## TiO2 (titanium oxide) [P3221]
GFN1-xTB (tight binding) results
calculated minimum vertical band gap: 3.198 eV
measured: TiO2 (anatase, I41/amd): smallest direct gap 3.98 eV (experiment quoted from earlier work)

## ordered Sn0.5Ge0.25Si0.25O2 [Cmmm], -1.2% [001] uniaxial strain
PBEsol results
calculated minimum vertical band gap: 1.467 eV

## BiSbS3, sheet, +2.4% biaxial strain in its plane
PBEsol results
calculated minimum vertical band gap: 1.298 eV

## ordered Sn0.5Ge0.5O2 [Cmmm]
GW (G0W0@PBE) results
calculated minimum vertical band gap: 2.641 eV

## Ti2Si3C5 [R3m], +0.8% [1-100] uniaxial strain
TPSS results
calculated minimum vertical band gap: 1.047 eV

## BaPbHf2O6 (barium lead hafnium oxide) [P4/mmm]
HSE06 results
calculated minimum vertical band gap: 4.875 eV

## S [P3221], +1.5% [1-100] uniaxial strain
GW (G0W0@PBE) results
calculated minimum vertical band gap: 3.230 eV

## Bi2S3 (bismuth sulfide), freestanding sheet, +6% uniaxial strain along the shortest lattice vector
HSE06@PBE results
calculated minimum vertical band gap: 1.871 eV

## Zn2SnSiO6 [R3], -2.4% biaxial strain in the (0001) plane
PBE0@PBE results
calculated minimum vertical band gap: 5.486 eV

## ordered Ga0.5Al0.5As [Cm], -0.8% [100] uniaxial strain
LDA results
calculated minimum vertical band gap: 0.940 eV

## zincblende SiC
AM05 results
calculated minimum vertical band gap: 4.441 eV
measured: smallest direct gap 6.0 eV (3C, 298 K)

## ordered Ga0.2Al0.8P [Imm2], at 1 gigapascals
HSE06@PBE results
calculated minimum vertical band gap: 2.320 eV

## Mn4SeTe3 [P4mm], -1% biaxial strain in the (001) plane
r²SCAN+rVV10 results
calculated minimum vertical band gap: 1.230 eV

## Zn2SiO4 phase II, ε_biax = +1.5% in the (001) plane
HSE06@PBE results
calculated minimum vertical band gap: 4.702 eV
measured: unstrained Zn2SiO4 (willemite, R-3): band gap 5.4 eV

## Al4P3As [R3m]
HSEsol results
calculated minimum vertical band gap: 2.951 eV

## SbI3 [P63], uniaxially strained by -3.6% along [11-20], zero transverse strain
r²SCAN+D3(BJ) results
calculated minimum vertical band gap: 1.942 eV
measured: unstrained SbI3 (R-3): band gap 2.2 eV

## carobbiite (KF)
LDA results
calculated minimum vertical band gap: 6.385 eV
measured: band gap 11.0 eV (NaCl structure, approximate value)

## ordered InSe0.75S0.25 [P3m1], ε_biax = +1.5% in the (0001) plane
HSE06@PBE results
calculated minimum vertical band gap: 0.797 eV

## YPb2TaO6 (yttrium lead tantalum oxide) [Amm2]
PBEsol results
calculated minimum vertical band gap: 3.037 eV

## cubic ZrO2 [Fm-3m]
GW (G0W0@PBE) results
calculated minimum vertical band gap: 5.263 eV
measured: ZrO2 (monoclinic, P21/c): smallest direct gap 5.3 eV (electron energy loss spectroscopy)

## CdS (cadmium sulfide) [P63/mmc]
HSE06@PBE results
calculated minimum vertical band gap: 1.653 eV
measured: CdS (P63mc): band gap 2.42 eV (bulk)

## ordered InGa0.5Al0.5O3 [P-6m2], -3% [11-20] uniaxial strain
HSE06+D3(BJ)-ATM results
calculated minimum vertical band gap: 4.174 eV

## ordered K0.5Li0.5HO [Pm], ε_biax = -3% in the (100) plane
PBE+D3 results
calculated minimum vertical band gap: 3.056 eV

## luzonite-type In0.75Ga0.25As [P-43m]
HSE06 results
calculated minimum vertical band gap: 0.495 eV
measured: In0.75Ga0.25As (alloy, F-43m): band gap 0.57 eV (13 K, photoluminescence)